β-SnWO4; DFT-HSE06; computed band gap: 4.72 eV [expt.: band gap 2.6 eV (β, cubic)]
CsY(TeO3)2 (P21/c); DFT-r2SCAN; computed band gap: 3.86 eV
TiTa2O7 (Cm); DFT-HSE06; computed band gap: 3.98 eV
RbTiF5 (P4/m); DFT-HSE06; computed band gap: 6.28 eV
Cs4ZnP2 (R-3m); DFT-HSE06; computed band gap: 1.60 eV
Li2CaTe2 (P-3m1); DFT-HSE06; computed band gap: 3.19 eV
ScAlO3 (R3m); GW (G0W0 from r2SCAN); computed band gap: 7.07 eV
orthorhombic SiP2 (Pnma); DFT-HSE06; computed band gap: 2.10 eV [expt.: optical gap 2.06 eV (5.5 K, A-exciton photoluminescence)]
KLaSe3 (Pmmn); DFT-HSE06; computed band gap: 2.03 eV